LDA gives Rh<sub>8</sub>Sn(110) (#139) (11.5 Å thick layer) a WF of 5.39 eV.

SCAN gives ScInCrWO<sub>8</sub> (#156) a median photon energy of the optical transitions of 6.417 eV.

HSE06 predicts that a neutral Ba-site vacancy (site 2 of 2) in Ba<sub>3</sub>Ti<sub>2</sub>PbO<sub>9</sub> (#38) (30-atom supercell) has a computed widest gap in the density of states around E<sub>F</sub> of 0.552 eV, a computed HOMO-LUMO energy gap ΔE<sub>HL</sub> of 0.000 eV, a total magnetic moment per cell of 2 μB and a largest on-site spin moment of 0.578 μB.

v2-sregTM predicts that BeHgS2 (Pmn21) has a direction-averaged hole mass m<sub>h</sub> (harmonic mean) of 0.944 m_e.

PBEsol+D3 gives AgSn<sub>4</sub>Se<sub>5</sub>(110) (#87) (19.6 Å thick layer) (remark: doubtful: it includes the strain energy of another functional's geometry) a surface energy σ of 0.59 J m⁻².

PET-OMat-S (machine-learned potential) predicts that CaIr<sub>4</sub>Si<sub>2</sub> (#136) has an incompressibility of 194 GPa.

LDA gives ordered Ba<sub>0.25</sub>Sr<sub>0.75</sub>Si<sub>2</sub> (#164) a density of electronic states g(E) within roughly 0.4 eV on either side of the Fermi level of 0.260 states/eV per atom and a BaSi<sub>2</sub>–SrSi<sub>2</sub> mixing energy (P-3m1 endmembers as reference) of 2.950 meV/atom.

PBEsol gives Al substituting for Nb in Li3NbO4 (I-43m) (1 in 4) a total magnetic moment per cell of 2 μB and a largest on-site spin moment of 0.479 μB.

r2SCAN gives ordered In<sub>0.6</sub>Ga<sub>0.4</sub>Te (#12) a volume per atom of 28.4 A^3/atom.

HSE06 predicts that Ca<sub>2</sub>V<sub>2</sub>O<sub>7</sub> (calcium pyrovanadate) (#12) has a formation enthalpy of -2.89 eV per atom. Measurements on Ca2V2O7 (P-1) find a formation enthalpy of -3083 kJ/mol (298 K, Kubaschewski's thermochemical tables).

HSE06 gives CsRbCa<sub>2</sub>Bi<sub>2</sub> (#99) a computed E<sub>gap</sub> of 1.44 eV.

LDA predicts that In substituting for Ge in Sc2GeSe4 (I41/amd) (1 in 4) has a computed HOMO-LUMO energy gap ΔE<sub>HL</sub> of 0.000 eV.

r2SCAN predicts that ScNiAlN(100) (#129) (9.9 Å thick layer) has a density of electronic states g(E) within roughly 0.2 eV on either side of the Fermi level of 0.484 states/eV per atom.

mBEEF gives Y<sub>2</sub>Al(001) (#62) (14.1 Å thick layer) a WF of 3.45 eV.

r2SCAN+SOC gives Sn substituting for Sb (next to 4 Ga and 2 Sb) in In2Ga3Sb5 (F222) (1 in 15) a density of electronic states g(E) within roughly 0.4 eV on either side of the Fermi level of 0.383 states/eV per atom.

PBEsol gives Sc<sub>5</sub>IrIn<sub>4</sub>(110) (#123) (8.9 Å thick layer) (remark: doubtful: a missing or small moment may come from starting with too little spin, or none) a net spin moment of 0.01 Bohr magnetons per atom.

PBEsol gives Mn substituting for Cu in Pt4Cu2Al9 (P-1) (1 in 4) a density of electronic states g(E) within roughly 0.4 eV on either side of the Fermi level of 0.259 states/eV per atom.

PET-OMAD-S+D3(BJ) (machine-learned potential) predicts that Cd<sub>3</sub>ZnS<sub>3</sub>Te(11-20) (#156) (8.3 Å thick layer) has a surface energy σ of 0.44 J m⁻².

r2SCAN predicts that As substituting for Si in Ti5Ge2Si (Fmmm) (1 in 4) has a unit-cell parameter a of 9.338 Å, a cell length b of 9.338 Å, a length of lattice vector c of 11.62 Å, an average nearest-neighbor distance at the 10-coordinate dopant site of 2.773 Å and a change in average atomic volume of 0.118 %.

PBEsol gives substitutional S on the Cl site (site 2 of 2) in Na<sub>2</sub>CaPbCl<sub>6</sub> (#146) (1 out of 18) a substitution energy of 3.06 eV.

PBEsol predicts that neutral antisite Mn on the P sublattice in MnVP<sub>2</sub>O<sub>8</sub>F<sub>2</sub> (#2) (28-atom supercell, referenced to the pure elements) has a ΔE<sub>f</sub> of 3.26 eV.

r2SCAN gives MgY<sub>3</sub>Pd<sub>2</sub>CuAl<sub>2</sub>(010) (#38) (18.5 Å thick layer) a WF of 2.92 eV.

HSE03 gives ordered Sn<sub>0.25</sub>Si<sub>0.25</sub>Ge<sub>0.5</sub> (#1) a computed widest gap in the density of states around E<sub>F</sub> of 0.522 eV and a computed HOMO-LUMO energy gap ΔE<sub>HL</sub> of 0.522 eV.

TASK gives a sheet of Mo<sub>2</sub>SSe<sub>2</sub>Te (remark: doubtful) an IP of 5.46 eV.